DFT results

Compound & Space group & Case & Functional & Result & measured \\
\hline
orthorhombic PbBr$_{2}$ & - & geometry: r2SCAN-rVV10 & G₀W₀@r2SCAN & computed minimum direct energy gap 4.80 eV & band gap = 4.1 eV (8 K, two-photon excitation spectroscopy) \\
cubic Lu$_{2}$O$_{3}$ & Ia$\bar{3}$ & - & rVV10 & bulk elastic modulus 152 GPa & bulk modulus = 144 GPa (powder, equation of state) \\
rhombohedral Bi$_{2}$Se$_{3}$ & R$\bar{3}$m & - & DFT (r2SCAN) & longitudinal wave velocity v$_{l}$ 2.42 km s⁻¹; transverse sound velocity 1.42 km s⁻¹; Debye characteristic temperature 138 K & Debye temperature = 182 K (0 K) \\
corundum-type Ti$_{2}$O$_{3}$ & R$\bar{3}$c & - & revPBE+D3 & ΔE$_{f}$ -2.81 eV per atom & formation enthalpy = -1536 kJ/mol (298 K) \\